Simulation summary

Compound  Space group  lab value  Theory  Result
Ti10FeSb5  I422  -  r2SCAN  maximum spin moment within an atomic sphere 2.51 Bohr magnetons
orthorhombic Cr2FeRhN  Pmm2, orthorhombic  -  r2SCAN  maximum spin moment within an atomic sphere 2.82 Bohr magnetons
Ba2YSb2  Ibam  -  r²SCAN+rVV10  maximum spin moment within an atomic sphere 0.29 Bohr magnetons
CrH2F2  C2/m  -  r²SCAN+U+rVV10  maximum spin moment within an atomic sphere 3.11 Bohr magnetons
triclinic Li8NbO6  P-1, triclinic  -  r2SCAN  maximum spin moment within an atomic sphere 0.46 Bohr magnetons
PdCrO2 delafossite  -  ordered moment 2.2 μB (for Cr, at 2 K, by neutron diffraction, on a single crystal)  r²SCAN+U  maximum spin moment within an atomic sphere 2.39 Bohr magnetons
monoclinic Mn2Pd4Pt3  C2/m, monoclinic  -  r2SCAN  maximum spin moment within an atomic sphere 4.13 Bohr magnetons
trigonal CsMnIO6  P312, trigonal  -  r2SCAN  maximum spin moment within an atomic sphere 2.49 Bohr magnetons
orthorhombic ZrVGa  Pnma, orthorhombic  -  r2SCAN  maximum spin moment within an atomic sphere 1.65 Bohr magnetons; energy by which the best altermagnetic configuration is favored over the best non-altermagnetic one -97 meV per magnetic atom
cubic Ba2VH6  Fm-3m, cubic  -  r2SCAN  maximum spin moment within an atomic sphere 1.70 Bohr magnetons
tetragonal VSeI  I-4m2, tetragonal  -  r²SCAN+rVV10  maximum spin moment within an atomic sphere 1.86 Bohr magnetons; energy by which the best altermagnetic configuration is favored over the best non-altermagnetic one -20 meV per magnetic atom
orthorhombic MnRhZn4  Immm, orthorhombic  -  r2SCAN  maximum spin moment within an atomic sphere 3.94 Bohr magnetons
rhombohedral Pb3VBr8  R-3m, rhombohedral  -  r²SCAN+U+rVV10  maximum spin moment within an atomic sphere 2.62 Bohr magnetons
trigonal TlAgTcCl6  P-31c, trigonal  -  r²SCAN+rVV10  maximum spin moment within an atomic sphere 2.02 Bohr magnetons
cubic MnCu3  Pm-3m, cubic  -  r2SCAN  maximum spin moment within an atomic sphere 3.94 Bohr magnetons
triclinic LaIrO5  P-1, triclinic  -  r2SCAN  maximum spin moment within an atomic sphere 0.59 Bohr magnetons; energy by which the best altermagnetic configuration is favored over the best non-altermagnetic one -48 meV per magnetic atom
tetragonal Fe2MnGa  I4/mmm, tetragonal  -  r2SCAN  maximum spin moment within an atomic sphere 3.50 Bohr magnetons
tetragonal MnAgZn2  P4/mmm, tetragonal  -  r2SCAN  maximum spin moment within an atomic sphere 3.84 Bohr magnetons
monoclinic GdWO4Cl  C2/m, monoclinic  -  r2SCAN  maximum spin moment within an atomic sphere 6.88 Bohr magnetons
monoclinic VAuGa  C2/m, monoclinic  -  r2SCAN  maximum spin moment within an atomic sphere 1.83 Bohr magnetons
monoclinic Rb2NaAmCl6  C2/m, monoclinic  -  r²SCAN+rVV10  maximum spin moment within an atomic sphere 5.71 Bohr magnetons
orthorhombic Ti6AlSb  Amm2, orthorhombic  -  r2SCAN  maximum spin moment within an atomic sphere 0.89 Bohr magnetons
orthorhombic TiOBr (titanium oxybromide)  Pmmn, orthorhombic  -  r²SCAN+U+rVV10  maximum spin moment within an atomic sphere 0.68 Bohr magnetons
cubic RbBaCrH6  F-43m, cubic  -  r2SCAN  maximum spin moment within an atomic sphere 2.12 Bohr magnetons
NaCrGeS3  P21/m  -  r²SCAN+rVV10  maximum spin moment within an atomic sphere 2.72 Bohr magnetons
monoclinic Ni3Mo2O8(TeO3)  C2/m, monoclinic  -  r²SCAN+U  maximum spin moment within an atomic sphere 1.70 Bohr magnetons; energy by which the best altermagnetic configuration is favored over the best non-altermagnetic one -2.3 meV per magnetic atom
trigonal TaVBr6  P-31m, trigonal  -  r²SCAN+U+rVV10  maximum spin moment within an atomic sphere 2.40 Bohr magnetons
tetragonal UAu2Sn  I4/mmm, tetragonal  -  r2SCAN  maximum spin moment within an atomic sphere 2.48 Bohr magnetons
trigonal AgBiMnCl6  P-31c, trigonal  -  r²SCAN+U+rVV10  maximum spin moment within an atomic sphere 4.49 Bohr magnetons
Ti4TaPt5  P4/mmm  -  r2SCAN  maximum spin moment within an atomic sphere 0.62 Bohr magnetons
alpha-MnTe2O5  -  -  r²SCAN+U  maximum spin moment within an atomic sphere 4.38 Bohr magnetons; energy by which the best altermagnetic configuration is favored over the best non-altermagnetic one -2.2 meV per magnetic atom
triclinic Ti3Nb4V2  P-1, triclinic  -  r2SCAN  maximum spin moment within an atomic sphere 1.73 Bohr magnetons